DFT results

cesium peroxide (space group Immm, orthorhombic) by r2SCAN+rVV10 → V/N 25.4 Å^3/atom [observed: volume = 26.11 Å³/atom (diffraction)]
InLi3K2O4 (space group P-1, triclinic), temperature: 300 by Boltzmann equation in r2SCAN → average lattice thermal conductivity at 300 K from the Boltzmann transport equation with r2SCAN 1.62 W/m-K, lowest principal lattice thermal conductivity at 300 K from the phonon Boltzmann equation with r2SCAN force constants 1.18 W/m-K, ratio of κL in the most conductive direction to that in the least conductive at 300 K (Boltzmann transport, r²SCAN) 1.68, mean relative phonon linewidth at 300 K (r2SCAN) 5.2 %, relative coherence contribution to the lattice thermal conductivity at 300 K (r2SCAN) 27 %
Pd2SbTe (space group P-6m2, hexagonal) by r2SCAN+rVV10 → crystallographic density Dx 9.12 g/cc, E_compound − E_competing phases 11 meV atom⁻¹, cohesive energy per atom 3.93 eV per atom, electronic DOS g(EF) 0.48 per eV per atom
Th2N2Se (space group P63/mmc) by HSE06 → calculated band gap 2.32 eV